First-principles data

| Crystal | Symmetry | System | Theory | Calculated band gap [eV] | expt. |
|---|---|---|---|---|---|
| Sc2YAl2N5 | R3m | - | mBJ | 1.1 | - |
| In₄AuCu | I422 | - | SOGGA11 | 0.0 | - |
| tetragonal KN₃ | - | - | vdW-DF-cx | 4.0 | - |
| BAl₃PSb₃ | R3m | - | HSE06 | 0.0 | - |
| Au₅GeSb | P4/mmm | - | LDA | 0.0 | - |
| GaAl₄BAs₆ | Cm | - | r2SCAN+D3(BJ) | 1.0 | - |
| CaLa2Te3 | P-3m1 | +3.6% shear strain between [0001] and [1-100] | HSE06 | 0.0 | - |
| CsCl-type SrTe | Pm-3m | - | MS2 | 0.7 | SrTe (Fm-3m): smallest direct gap 3.6 eV (optical spectroscopy) |
| KInSe₂ | I4̄m2 | - | HSE06 | 1.8 | KInSe2 (C2/c): band gap 2.71 eV (film, UV/visible spectroscopy) |
| PdNiSn4 | P4/mmm | at 6 GPa | HSEsol | 0.0 | - |
| AgAsSe₂ | R3m | at the lattice parameters of NaAsSe₂ | LAK | 0.4 | unstrained AgAsSe2 (rocksalt (B1), Fm-3m): band gap 0.9 eV |
| TaZrWMo | F4̄3m | - | TM | 0.0 | - |
| LaGaSe2 | Pm | - | HSE06 | 0.8 | - |
| PtP₂ | Pa3̄ | at the lattice parameters of PtAs₂ | r2SCAN | 0.5 | - |
| ZrTiTe4 | P2/m | -2% uniaxial strain along [001] | HSE06+D3(BJ) | 0.0 | - |
| Hg4STe3 | P3m1 | - | revPBE0 | 0.5 | - |
| RbPbSbCl6 | P312 | at 0.5 GPa | PBEsol | 2.9 | - |
| Cs₂SiCl₄Br₂ | I4/mmm | - | HSE06 | 4.0 | - |
| Ba₂HfSe₄ | I4/mmm | ε_biax = +1% in the (001) plane | DD-RSH-CAM | 1.4 | - |
| WRuCoNi | Pmmm | - | HSE06 | 0.0 | - |
| 1T-SnSe2 | P-3m1 | - | evGW0@PBEsol | 1.2 | band gap 1.0 eV (1T layered hexagonal (trigonal), optical absorption) |
| BeAg₂SnO₄ | I4̄ | - | HSE06 | 1.4 | - |
| L12 TiAl₃ | Pm3̄m | - | HSE03 | 0.0 | TiAl3 (phase not stated): band gap 0 eV (metallic, no gap) |
| Mg₂C | Fm3̄m | ε_biax = +2.25% in the (110) plane | HSE06 | 1.3 | - |